Computed values

When In4Al2P3Sb2As in R3 (-2.25% (10-10) biaxial strain) is calculated with HSE06, the mean atomic volume is 26.2 Å³ per atom.

When Sc5Sb4S in I4/m is calculated with HSE06, the E_form is -1.29 eV/atom.

When the magnesium chromium hydride MgCrH6 in R-3 is calculated with HSE06, the theoretical bandgap energy is 0.00 eV.

We ran HSE06 on laitakarite (Bi4Se3) in R-3m (remark: doubtful: it includes the strain energy of another functional's geometry) and found that its E_form is -0.27 eV/atom.

When Zn4STe3 in R3m is calculated with HSE06, the theoretical bandgap energy is 1.45 eV.

When La2WO6 in C2/m is calculated with PBEsol, the average electron effective mass is 2.50 m_0.

We ran PBEsol on intermetallic GdY2Ag3In3 in Amm2 (+1% (001) biaxial strain) and found that its total magnetic moment per atom is 0.79 Bohr magnetons per atom.

When intermetallic MnPt6Zn in P4/mmm is calculated with LDA, the density of electronic states g(E) within roughly 0.2 eV on either side of the Fermi level is 0.824 states/eV per atom, the DOS spin polarization near E_F is 18.79 % and the maximum local spin moment is 3.501 Bohr magnetons.

When Ag2Cu7Sn3 in P3m1 is calculated with PBEsol, the density of electronic states g(E) within roughly 0.4 eV on either side of the Fermi level is 0.232 states/eV per atom.

We ran HSE06 on the palladium chromium selenide PdCrSe4 in P2/m (ferromagnetic) and found that its maximum local spin moment is 3.053 Bohr magnetons.

We ran GLLB-SC on SiSn in P3m1 and found that its hole conductivity effective mass (directional harmonic mean) is 0.138 m_0.

We ran r2SCAN on the iridium nitride Ir4N in Pm-3m and found that its density is 19.50 g/cm3, its nearest-neighbor distance averaged over all atoms is 2.195 angstrom, its cell parameter a is 4.055 angstrom and its average first-shell bond length around the Ir site is 2.587 angstrom.

We ran HSE12s on C10H14N4O3 in P-1 (at 2 gigapascals) and found that its theoretical minimum direct band gap is 3.454 eV.

We ran HSE06 on Yb2CN2O2 in P-3m1 (remark: 4f levels left out) and found that its theoretical minimum direct band gap is 5.330 eV.

We ran r²SCAN+D3(BJ) on the hafnium zirconium platinum telluride HfZr2PtTe8 in P2/m and found that its mean atomic volume is 29.7 Å³ per atom.

We ran PBEsol on intermetallic FeCo5Li2 in I4/mmm and found that its mean atomic volume is 10.8 Å³ per atom.

We ran PBEsol on UCu5 in F-43m and found that its lowest optical phonon frequency at Γ (imaginary shown as negative) is 98.24 cm⁻¹.

When CuInSnTe4 in Imma is calculated with PBEsol, the mean atomic volume is 29.4 Å³ per atom.

We ran HSE06+D3(BJ) on C12H12S4 in P21/c (at 3 gigapascals) and found that its mean atomic volume is 8.7 Å³ per atom. In experiments on C12H12S4 (P21/c) at ambient pressure, the volume is 10.66 Å³/atom (296 K, diffraction).

When intermetallic Fe5Co2Ni in Cmm2 (under uniaxial strain of -1% in the [100] direction) is calculated with PET-OMat-S (machine-learned potential), the total energy per atom referenced to zero strain is 0.251 meV per atom and the uniaxial normal stress (compression negative) is -0.723 GPa.

We ran PBEsol on MnIrCoSn in F-43m (+1% uniaxial strain along [110]) and found that its total magnetic moment per atom is 1.25 Bohr magnetons per atom.

When Mg2ZnSe2Te in I-4m2 (under +2.25% shear between [100] and [001]) is calculated with r2SCAN, the total energy per atom referenced to zero strain is 1.019 meV per atom and the stress in shear is 0.530 GPa.

We ran LDA on ordered Mg0.5Zn1.5LaAl2 in P-4m2 and found that its E_form is -0.39 eV/atom.

When PdPtNiSi3 in Pmm2 is calculated with optB88-vdW (remark: doubtful: it includes the strain energy of another functional's geometry), the E_form is -0.22 eV/atom.

When stishovite (SiO2) in P42/mnm is calculated with AFQMC, the atomisation energy per atom is 6.372 eV/atom. Experimentally, it has a cohesive energy of 1809.7 kJ/mol, or 6.252 eV per atom (stishovite, 298 K, enthalpy of atomisation from thermochemical data).

We ran PBEsol+D3(BJ) on C16H24Cl2N2O4 in P-1 (under biaxial strain of +2% in the (001) plane, other dimensions fixed) and found that its theoretical minimum direct band gap is 1.588 eV.

When the vanadium silicide VSi in P213 is calculated with r2SCAN, the mean atomic volume is 13.1 Å³ per atom.

When the potassium aluminum hydride K2AlH5 in P4/mmm is calculated with PBEsol (remark: without LO-TO splitting), the highest phonon wavenumber at q = 0 (without LO–TO splitting) is 1507 cm⁻¹.

We ran rev-vdW-DF2 on VReSe2Te2 in P-6m2 (lattice fixed to that of MoReSe2Te2) and found that its nearest-neighbor distance averaged over all atoms is 2.610 angstrom and its average distance from the V site to its 6 nearest neighbors is 2.681 angstrom.

When Ti2V6C4AsP3 in Cm is calculated with PBEsol, the mean atomic volume is 11.3 Å³ per atom.

When intermetallic Pt4NiCu5 in P4/mmm is calculated with r2SCAN, the total magnetic moment per atom is 0.07 Bohr magnetons per atom.

When TeAsI in P21/m is calculated with r²SCAN+D3(BJ), the mean atomic volume is 32.9 Å³ per atom.